{"formula": "triclinic CoTa₂F₁₂·2H₂O", "sg": "P-1", "xc": "r²SCAN+rVV10", "cell volume per atom [Å3/atom]": 12}
{"formula": "rock salt ThN", "case": "ISPIN = 1", "xc": "r2SCAN", "cell volume per atom [Å3/atom]": 17, "experiment": "ThN (Fm-3m): volume = 17.07 Å³/atom (diffraction)"}
{"formula": "monoclinic Y₂MgZrO₆", "sg": "P2₁/c", "xc": "r²SCANh", "cell volume per atom [Å3/atom]": 12}
{"formula": "V14Cd3C7", "sg": "R3m", "xc": "r2SCAN", "cell volume per atom [Å3/atom]": 12}
{"formula": "YIn2SbO7", "sg": "Cmcm", "xc": "r2SCAN", "cell volume per atom [Å3/atom]": 12}
{"formula": "rhombohedral HfNi₃Cu₂", "sg": "R3m", "xc": "r2SCAN", "cell volume per atom [Å3/atom]": 12}
{"formula": "hexagonal BaIr₂Al₉", "sg": "P6/mmm", "case": "ISPIN = 1", "xc": "r2SCAN", "cell volume per atom [Å3/atom]": 19}
{"formula": "trigonal W₃₅C₃₇", "sg": "P3m1", "xc": "r2SCAN", "cell volume per atom [Å3/atom]": 10}